DFT results

[G0W0@r2SCAN] Na5TlF8 [I-4]: bandgap calculated with G0W0 = 7.36 eV
[G0W0@r2SCAN] tetragonal Zn4TeSe3 [I-42m], against: ZnTe: bandgap calculated with G0W0 = 2.54 eV
[G0W0@r2SCAN] Si4TeS3 [Pmn21]: bandgap calculated with G0W0 = 0.42 eV
[G0W0@r2SCAN] orthorhombic ZnAlON [Pmn21]: bandgap calculated with G0W0 = 4.34 eV
[G0W0@r2SCAN] orthorhombic MgAl2GeN4 [Pmn21]: bandgap calculated with G0W0 = 5.52 eV
[G0W0@r2SCAN] zinc-blende BeS [F-43m]: bandgap calculated with G0W0 = 4.87 eV; vs experiment: band gap 5.5 eV
[G0W0@r2SCAN] orthorhombic strontium indium oxide SrIn2O4 [Pnma]: bandgap calculated with G0W0 = 3.86 eV; vs experiment: optical gap 3.8 eV (from a Tauc plot, at an unstated temperature, by diffuse reflectance, on a powder)
[G0W0@r2SCAN] trigonal MgAs2O6 [P-31m]: bandgap calculated with G0W0 = 6.26 eV
[G0W0@r2SCAN] orthorhombic TaSbO4 [Pbcn]: bandgap calculated with G0W0 = 3.67 eV; vs experiment: TaSbO4 (Pna21): band gap 3.7 eV (powder, diffuse reflectance)
[G0W0@r2SCAN] InGeTe3 [P-31m]: bandgap calculated with G0W0 = 1.15 eV
[G0W0@r2SCAN] rhombohedral Sr6ScGa(BO3)6 [R-3]: bandgap calculated with G0W0 = 7.86 eV
[G0W0@r2SCAN] orthorhombic cesium bismuth cadmium telluride CsBiCdTe3 [Cmcm]: bandgap calculated with G0W0 = 1.52 eV
[G0W0@r2SCAN] tetragonal Y2O2Te [I4/mmm]: bandgap calculated with G0W0 = 2.25 eV
[G0W0@r2SCAN] tetragonal strontium zirconium oxide Sr3ZrO5 [I4/mcm]: bandgap calculated with G0W0 = 4.71 eV
[G0W0@r2SCAN] orthorhombic barium tantalum oxide Ba2Ta2O7 [Cmcm]: bandgap calculated with G0W0 = 4.93 eV
[G0W0@r2SCAN] orthorhombic calcium lead selenide Ca3PbSe4 [Pmmm]: bandgap calculated with G0W0 = 2.89 eV
[G0W0@r2SCAN] K2CdSnO4 [Pmn21]: bandgap calculated with G0W0 = 3.86 eV
[G0W0@r2SCAN] hexagonal Pr3TaO4Br6 [P63/m] (remark: 4f levels left out): bandgap calculated with G0W0 = 5.23 eV
[G0W0@r2SCAN] cubic spinel CdIn2O4: bandgap calculated with G0W0 = 2.83 eV
[G0W0@r2SCAN] monoclinic scandium aluminum nitride ScAl3N4 [Cm]: bandgap calculated with G0W0 = 5.45 eV
[G0W0@r2SCAN] monoclinic AgSbS2 [C2/c], against: InP: bandgap calculated with G0W0 = 2.03 eV; vs experiment: band gap 1.7 eV (miargyrite)
[G0W0@r2SCAN] tetragonal Cd5OS4 [I-4m2]: bandgap calculated with G0W0 = 1.94 eV
[G0W0@r2SCAN] LaZrSbO6 [P312]: bandgap calculated with G0W0 = 5.74 eV
[G0W0@r2SCAN] zinc-blende ZnS [F-43m]: bandgap calculated with G0W0 = 3.80 eV; vs experiment: band gap 3.66 eV (zincblende, 300 K, direct)